Calculated properties

Crystal & Space group & System & experiment & Theory & Remark & Result \\
\hline
C1 Li1 N1 S1 & R3m & - & - & PET-OMAD-S (machine-learned potential) & - & mean atomic volume 20 Å³/atom \\
Ca2TlIO6 & R3 & - & - & RS-DDH & - & calculated energy band gap 4.6 eV \\
SnGe3S2Se2 & R3m & - & - & hybrid DFT (HSE06) & - & calculated energy band gap 0.6 eV \\
Au2 La1 P2 Sr1 & P$\bar{3}$m1 & -1.2% [11$\bar{2}$0] uniaxial strain & - & r2SCAN-L & - & D(E) averaged from about 0.2 eV below to about 0.2 eV above E$_F$ 0.362 states/eV per atom \\
Ba1 Cu1 Sr2 & P4mm & - & - & DFT-PBEsol & doubtful & Fermi velocity averaged over the Fermi surface 2.757 10⁵ m/s \\
Ni1 Sn1 Zr4 & I422 & keeping the Zr$_4$NiGe lattice & - & HSEsol & - & calculated energy band gap 0.0 eV \\
ordered HfTe$_{1.5}$Se$_{0.5}$ & Cm & - & - & MS2 & doubtful: it includes the strain energy of another functional's geometry & ΔH$_f$ -1.0 eV atom⁻¹ \\
Al1 Cd1 Cu1 S3 & Cm & (001) in-plane biaxial strain of +2%, no out-of-plane cell relaxation & - & hybrid DFT (HSE06) & - & lowest zone-center optical phonon frequency (negative if imaginary) 64.84 cm^-1 \\
Ca2 Hf1 Se4 & I4/mmm & - & - & DFT-PBEsol & - & lowest zone-center optical phonon frequency (negative if imaginary) -86.73 cm^-1 \\
Ag1 Ca1 Sb1 & P6$_3$mc & - & - & M05-2X & - & calculated energy band gap 2.9 eV \\
K2 Te1 & P4/nmm & - & K2 Te1 (Fm-3m): volume = 45.15 Å³/atom (diffraction) & WC & - & mean atomic volume 41 Å³/atom \\
Mg2Cd3SeTe4 & R3m & +2.4% biaxial strain in the (10-10) plane & - & hybrid DFT (HSE06) & - & calculated energy band gap 1.3 eV \\